Calculated properties

Calculations on MnRb₂I₄ [I4/mmm] (-2.25% biaxial strain in the (001) plane) with M06-SX yield a computed energy gap of 3.9 eV.

With r²SCAN+rVV10, we obtain for BaTiNb2O8 [P-3m1] a heat of formation of -3.1 eV atom⁻¹.

With PBEsol, we obtain for NbAlBa₂O₆ [Fm-3m] (remark: doubtful) a directionally averaged hole effective mass (harmonic mean) of 1.200 m_0.

With AM05, we obtain for ZnRhSc₂ [P4/mmm] (remark: doubtful) a mean magnitude of the group velocity on the Fermi surface of 3.409 10⁵ m/s.

Calculations on HgMn₃Se₂Te₂ [P3m1] with HSE06 (remark: not the ground state) yield a heat of formation of -0.7 eV atom⁻¹.

With MS-B86bl, we obtain for Cu4Hg2SiGeS8 [Pm] (-1% uniaxial strain along [100]) a computed energy gap of 0.5 eV.

Calculations on Mg₂CaP₂ [P-3m1] with DD-PBE0 yield a computed energy gap of 2.1 eV.

Calculations on CoRuVSi₃ [R3m] (+2% biaxial strain in the (0001) plane) with HSE06 yield a computed energy gap of 0.0 eV.

Calculations on NiAs-type MgSe with HSE12 yield a volume per atom of 20 Å^3/atom.

Calculations on ZnHgSeS [Cc] with Stillinger-Weber (force field) yield an incompressibility of 70 GPa.

With PBEsol, we obtain for Hf4CN [Cmmm] a min. optical phonon freq. at Γ (imag. as negative) of 45.10 cm^-1, a λ_ep of 0.339 and an electron mean free path at room temperature of 6.321 nm.

Calculations on TiVGe2Si2 [F222] with PET-MAD-S 1.6 (machine-learned potential) yield a volume per atom of 14 Å^3/atom.

With HSE06, we obtain for Ba₄As₂HBr [R-3m] a volume per atom of 36 Å^3/atom.

With PET-MAD-S 1.6+D3(BJ) (machine-learned potential), we obtain for Li₄RbCsAs₂ [Pmm2] a volume per atom of 25 Å^3/atom.

With optB86b-vdW, we obtain for MgZrIrNi [F-43m] a volume per atom of 16 Å^3/atom.

Calculations on Rh₃CoO₈ [R-3m] with rVV10 (remark: doubtful) yield an elastic tensor component C44 of 6.27 GPa, a largest normal-mode wavenumber at the simulation cell's Brillouin-zone center of 523.1 cm^-1 and a Voigt-Reuss-Hill Poisson ratio ν_VRH of 0.319.

Calculations on AlScN₂ [P4mm] with PBEsol yield a min. optical phonon freq. at Γ (imag. as negative) of 141.5 cm^-1.

Calculations on GaAgAuY [Imm2] with HSE06 yield a volume per atom of 20 Å^3/atom.

Calculations on GeCl₄ [I-42m] with DD-r²SCANH yield a computed energy gap of 8.3 eV.

Calculations on NbSi₅C₆ [P3m1] with AM05 yield a DOS within ~0.4 eV of E_F of 0.205 states/eV per atom.

With PBEsol, we obtain for BaO₂ [Immm] a volume per atom of 18 Å^3/atom. When BaO2 (I4/mmm) is measured, the volume is 16.33 Å³/atom (diffraction).

With PBE0, we obtain for In3AlN3P [P3m1] (remark: doubtful: the run may have ended in a false, metastable or unconverged electronic or spin state) a computed min. direct gap of 0.357 eV.

Calculations on Ti₂Ta₂CN [Imm2] with HSE06 yield a DOS within ~0.2 eV of E_F of 0.345 states/eV per atom.

With HSE06, we obtain for ZnBa₂SbO₆ [Fm-3m] a computed energy gap of 0.0 eV.

With MS-B86bl, we obtain for BaSrO2 [P4/mmm] a volume per atom of 20 Å^3/atom.

Calculations on InRuSc₂ [P4/mmm] with r2SCAN yield a computed energy gap of 0.0 eV.

Calculations on Al₂CuCo [P4/mmm] with PET-OMat-S (machine-learned potential) yield an incompressibility of 144 GPa.

Calculations on Li₂CaSrP₂ [P-3m1] with PBEsol yield a directionally averaged hole effective mass (harmonic mean) of 0.244 m_0, an isotropic shear modulus μ (Hill approximation) of 40.52 GPa, a VRH-averaged elastic modulus E of 95.87 GPa, an elastic tensor component C11 of 117.1 GPa and an elastic tensor component C12 of 23.09 GPa.

With SevenNet-0 (machine-learned potential), we obtain for KGeO₂H [Cmcm] a min. optical phonon freq. at Γ (imag. as negative) of 37.00 cm^-1.

Calculations on CuAg₂ [I4/mcm] with vdW-DF-C09 (remark: without LO-TO splitting) yield a maximum zone-center phonon frequency (no LO-TO splitting) of 293 cm^-1.

With LDA, we obtain for Al4GaP3Se3 [Pmm2] (remark: doubtful: it includes the strain energy of another functional's geometry) a heat of formation of -0.7 eV atom⁻¹.

Calculations on Ti4Pt4PbSi3 [I-42m] with r2SCAN yield a heat of formation of -0.9 eV atom⁻¹.